- K2MgSnF6 (space group C2/m): r²SCAN+rVV10 computed E_g 2.77 eV
- β-GaSe, biaxially strained by +1.6% in the (0001) plane: PBE+D3(BJ) computed E_g 0.48 eV [experimental value: unstrained GaSe (P63/mmc): band gap 1.92 eV (powder, diffuse reflectance)]
- orthorhombic gallium indium antimonide (GaInSb2) (space group Ima2): DFT (PBEsol) computed E_g 0.00 eV [experimental value: Ga0.5In0.5Sb (alloy, F-43m): band gap 0.34 eV]
- rhombohedral sodium yttrium fluoride (NaYF4) (space group R-3m), uniaxial [0001] strain of +1%: GW (G₀W₀@PBE) computed E_g 10.15 eV
- tetragonal Rh-Pd compound RhPd (space group P4/mmm): SCAN computed E_g 0.00 eV
- rocksalt ScAs: MS2 computed E_g 0.00 eV [experimental value: band gap 0 eV (metallic, no gap)]
- rhombohedral gallium aluminum nitride (GaAlN2) (space group R3m), biaxially strained by +2% in the (0001) plane: HSE06@PBE computed E_g 3.55 eV
- tetragonal Ti-Ni-Cu-Zn compound TiNiCuZn (space group P4mm): DFT (PBE) computed E_g 0.00 eV
- cubic BaSnO3 (space group Pm-3m): DFT (PBEsol) (remark: doubtful) computed E_g 0.82 eV [experimental value: band gap 3.17 eV (cubic perovskite, single crystal, 5 K, optical absorption)]
- trigonal ScGe2SbTe5 (space group P3m1), biaxially strained by -2.4% in the (0001) plane: GW (G₀W₀@PBE) computed E_g 0.54 eV
- Zn4S2SeTe (space group Pmm2), -1% biaxial strain in the (010) plane: HSE06@PBE computed E_g 2.11 eV
- tetragonal Mg2SrPAs (space group P4mm): DFT (PBEsol) computed E_g 1.54 eV